First-principles data

Li₂CdSiO₄ (I4̄2m) | DFT (r2SCAN) | electronic contribution to the dielectric constant 3.12 | lowest optical phonon frequency at Γ 123 cm⁻¹ | highest zone-centre phonon wavenumber with the longitudinal-optical (LO) correction 984 cm⁻¹ | average polar-mode frequency ⟨ω⟩ 205 cm⁻¹
ordered SnBr₁.₇₅Cl₀.₂₅ (Pm) | hybrid DFT (HSE06) | calculated minimum direct energy gap 3.52 eV
chalcopyrite CuAlTe₂ | r2SCAN+rVV10 | cell volume per atom 27.1 Å^3/atom
SrAu4Zn (P-6m2) | r2SCAN+rVV10 | cell volume per atom 20.5 Å^3/atom
La2Ir3Pt (R-3m) | DFT (r2SCAN) | net magnetic moment μ 0.00 μ_B/atom
TaVC₂ (P6₃/mmc) | DFT (r2SCAN) | net magnetic moment μ 0.00 μ_B/atom
Ga₃Te₄Cl (Cm) | DD-r2SCANH with spin-orbit coupling | calculated bandgap 1.28 eV
LiYF₄ (I4₁/a) | hybrid DFT (HSE06) | calculated bandgap 10.33 eV [observed: band gap = 10.3 eV (scheelite, single crystal)]
MgTeO₄ (Cmmm) | r2SCAN+rVV10 | CBM effective mass 0.33 m_0
C15 ThMg₂ | DFT (r2SCAN) | cell volume per atom 26.1 Å^3/atom [observed: volume = 26.23 Å³/atom (diffraction)]
RaAc2Te3S3 (P21/m) | r2SCAN+rVV10 | spectral width of the transparent region above the lowest plasmon frequency 0.40 eV | width of the photon-energy range with indefinite permittivity 2.23 eV | chroma C* 54 | CIELAB L* 80 | a* value -7 | b* value 54
YCuS₂ (P2₁/c) | DFT (r2SCAN) | ε∞ (r2SCAN) 8.47
CsI₄ (P2₁/c) | at 0 K, the Pockels tensor | largest clamped electro-optic coefficient 0.00 pm/V | maximum clamped n³r/ε (ε along the applied field) 0.00 pm/V | maximum clamped electro-optic figure of merit n³r 0.0 pm/V
Ti₂Nb₂Hg (I4/mmm) | linear response in PBEsol | electron-phonon coupling constant 0.52
Zn₁₉Si₉O₃₆(SO₄) (P1) | r2SCAN, on the structure from r2SCAN, of the electrons alone, at long wavelengths | n (r²SCAN) 1.780 | Δn (r2SCAN) 0.019
CaSO4 (Cmcm) | DFT (r2SCAN) | crystallographic density Dx 2.73 g/cc | decomposition energy ΔEd (compound minus competing phases) 40 meV/atom | E_coh 5.09 eV/atom [observed: density = 2.96 g/cm³ (CaSO4 II (anhydrite)), cohesive energy = 2887.8 kJ/mol (298.15 K, enthalpy of atomisation at 298 K)]
Mn₂NH (P4/mmm) | DFT (r2SCAN) | largest atomic magnetic moment 3.22 μ_B | magnetisation μ0M 0.07 T | absolute spin polarisation at the Fermi level 22 % | energetic preference for ferromagnetism over the lowest-lying alternative ordering -161 meV per magnetic atom
ThTe₄ (I4/mmm) | rev-vdW-DF2 | crystallographic density Dx 7.74 g/cc | decomposition energy ΔEd (compound minus competing phases) 42 meV/atom | DOS(EF) 0.54 per eV per atom
LaRu2Si2 (I4/mmm) | r2SCAN+rVV10 | E_f -0.94 eV/atom
BaIr₂In₉ (P6/mmm) | DFT (r2SCAN) | net magnetic moment μ 0.00 μ_B/atom
LuCuSe₂ (P3m1) | hybrid DFT (HSE06) | calculated bandgap 2.19 eV
Cs₂VOF₅ (Cm) | DFT (r2SCAN) | calculated Kane energy at the minimum direct band gap 0.00 eV
MgIr₄Al₃ (P4/mmm) | DFT (PBEsol) | cell volume per atom 13.6 Å^3/atom
buckhornite (Pb₂BiAuTe₂S₃) | r2SCAN+rVV10 | net magnetic moment μ 0.00 μ_B/atom